r2SCAN+U gives Ca1 Ni1 O6 Te1 in P312, trigonal a volume of 12 Å³ per atom.
DFT-PBE predicts that In1 K1 Se2 in I-42d, tetragonal has a volume of 34 Å³ per atom. Experiment gives In1 K1 Se2 (C2/c) a volume of 31.17 Å³/atom (diffraction).
r2SCAN+rVV10 predicts that Bi2 Cd1 S4 in Pnma, orthorhombic has a volume of 24 Å³ per atom.
DFT-HSE06 predicts that Cu2 Li1 Na1 S2 in P-42m, tetragonal has a volume of 16 Å³ per atom.
DFT-r2SCAN predicts that Li1 S2 Y1 in Cm, monoclinic has a volume of 21 Å³ per atom.
DFT-PBE gives Pb1 Zr3 in Pm-3m, cubic a volume of 23 Å³ per atom.
r2SCAN+U predicts that Cl6 K2 Mn1 Pd1 in P21/m, monoclinic has a volume of 24 Å³ per atom.
DFT-r2SCAN predicts that CsZnPO4 in Pna21 has a volume of 17 Å³ per atom. As measured, CsZnPO4 (Pna21) has a volume of 16.83 Å³/atom (diffraction).
DFT-r2SCAN predicts that B4 Os2 Re5 in R-3m, rhombohedral has a volume of 12 Å³ per atom.
DFT-r2SCAN gives Hf3MnIr2 in Cmmm a volume of 17 Å³ per atom.
DFT-r2SCAN predicts that Co1 Mn1 Se4 in P2/m, monoclinic has a volume of 20 Å³ per atom.
DFT-r2SCAN gives C1 Co3 U1 in Pm-3m, cubic a volume of 12 Å³ per atom.
DFT-r2SCAN gives Ag1 Cl3 Mn1 in R3c, rhombohedral a volume of 22 Å³ per atom.
DFT-r2SCAN gives Gd3TlB4 in P-6m2 a volume of 16 Å³ per atom.
r2SCAN+rVV10 predicts that As1 Te2 Tl1 in Fd-3m, cubic has a volume of 30 Å³ per atom.
DFT-PBE gives 10H-silicon carbide in P3m1, trigonal a volume of 10 Å³ per atom. Experiment gives it a volume of 10.34 Å³/atom (diffraction).
r2SCAN+rVV10 predicts that Na1 Rb1 Te2 in P63/mmc, hexagonal has a volume of 40 Å³ per atom.
DFT-r2SCAN predicts that Bi1 Ca1 Rh1 in P-62m, hexagonal has a volume of 23 Å³ per atom.
r2SCAN+U predicts that trivanadium heptoxide in P1, triclinic has a volume of 12 Å³ per atom.
r2SCAN+U gives beryllium ferrite in Pnma, orthorhombic a volume of 9 Å³ per atom.
PBE0 predicts that H4 Na2 Pd1 in I4/mmm, tetragonal has a volume of 13 Å³ per atom.
DFT-PBE predicts that Cr1 Ho1 N3 in C2/c, monoclinic has a volume of 13 Å³ per atom.
r2SCAN+rVV10 predicts that Au2ICl in Cmm2 has a volume of 28 Å³ per atom.
r2SCAN+rVV10 gives thallium oxyfluoride in Cmcm, orthorhombic a volume of 16 Å³ per atom.